When Ga4Te2SeS (P3m1) (P3m1 order with 25% unlike pairs) is calculated with HSEsol, the computed E_g is 0.98 eV.

We ran PBE+U on ordered ZnS0.25Se0.75 (R3m) and found that its computed E_g is 1.54 eV.

We ran BLYP on ordered HgS0.5Se0.5 (P4/mmm) and found that its computed E_g is 0.00 eV.

When ErHfC4 (Pmmm) ((010) in-plane biaxial strain of +1.5%, no out-of-plane cell relaxation) is calculated with PBEsol, the computed E_g is 0.00 eV.

We ran r2SCAN on Co2PtNiSi4 (Pm) (biaxial ε_∥ = -0.5%, (001) plane) and found that its computed E_g is 0.00 eV.

When ZrTi3O8 (Cm) (+2.4% biaxial strain in the (100) plane, other dimensions held) is calculated with LDA, the computed E_g is 2.70 eV.

When CrPb2O5 (C2/m) is calculated with HSE06, the computed E_g is 2.65 eV. Measurements on CrPb2O5 (C2/m) find a band gap of 2.4 eV (film, spectral photoconductivity).

We ran HSE06@PBE on ordered Ge0.5Si0.5O2 (P2_1) (+3% strain applied along the [100] axis) and found that its computed E_g is 5.88 eV.

When HfWO5 (I4mm) (under 20 GPa) is calculated with HSEsol, the computed E_g is 2.81 eV.

We ran MS2 on ordered Hf0.5Ti0.5O2 (P-4m2) and found that its computed E_g is 2.75 eV. Experimentally, Hf0.5Ti0.5O2 (orthorhombic, Pbcn) has an optical gap of 3.42 eV (film, annealed, indirect allowed transition, XPS Hf:Ti 0.38:0.62, optical absorption).

When BaGa2Si2O8 (P-3) is calculated with HSE06@PBE, the computed E_g is 6.10 eV.

We ran WC on Ta2WMo2 (I4mm) and found that its computed E_g is 0.00 eV.

We ran r2SCAN on V2RuFe (P4/mmm) and found that its computed E_g is 0.00 eV.

When InB7N8 (Cmm2) is calculated with HSE06@PBE, the computed E_g is 3.88 eV.

When CaBiS2F (P4/nmm) (lattice fixed to that of SrBiS2F) is calculated with PBE0@PBE (remark: doubtful: the k-points may have missed a band edge, or a crossing of bands), the computed E_g is 1.87 eV.

We ran PBE on CsGeI2Br (Pmmm) (under 1 GPa) and found that its computed E_g is 1.50 eV.